Calculated properties

DFT-r2SCAN run on CrVO4-type InPO4 (space group Cmcm) finished: volume = 12.2 Å³/atom; vs experiment: volume 11.75 Å³/atom (diffraction)